ReRu3Pt2 in P-62m was studied in DFT-PBE, where its enthalpy of formation equals -0.05 eV atom⁻¹.
Within DFT-r2SCAN, FeB-type YPt in Pnma is found to have an enthalpy of formation of -1.35 eV atom⁻¹. Experimentally, it has a formation enthalpy of -208 kJ/mol (powder, direct synthesis calorimetry at 1473 K).
Ba3(AsO4)2 in R-3m was studied in DFT-PBEsol, where its enthalpy of formation equals -2.37 eV atom⁻¹. When it is measured, the formation enthalpy is -3421.7 kJ/mol (298.15 K).
Within DFT-r2SCAN, La12Mg3Ni2 in I4/mmm is found to have an enthalpy of formation of -0.07 eV atom⁻¹.
CsCr5Se8 in Immm was studied in DFT-r2SCAN, where its enthalpy of formation equals -0.94 eV atom⁻¹.
CaH(NH2) in Pmmn was studied in DFT-r2SCAN, where its enthalpy of formation equals -0.62 eV atom⁻¹.
Within DFT-r2SCAN, SrSmAl8 in P4/mmm is found to have an enthalpy of formation of -0.27 eV atom⁻¹.
C3H3N3Cl4 in P1 was studied in r²SCAN+D4, where its enthalpy of formation equals 0.05 eV atom⁻¹.
Within DFT-PBE, strontium sulphite in P2_1/m is found to have an enthalpy of formation of -2.16 eV atom⁻¹. In the lab, SrSO3 (phase not stated) shows a formation enthalpy of -2.44 eV/atom (298 K).
TiNb2 in P4/nmm was studied in DFT-PBE, where its enthalpy of formation equals 0.03 eV atom⁻¹.
Na2UF6 in Immm was studied in DFT-r2SCAN, where its enthalpy of formation equals -3.62 eV atom⁻¹.
CeNi5Sn3 in Cmcm was studied in DFT-r2SCAN, where its enthalpy of formation equals -0.27 eV atom⁻¹.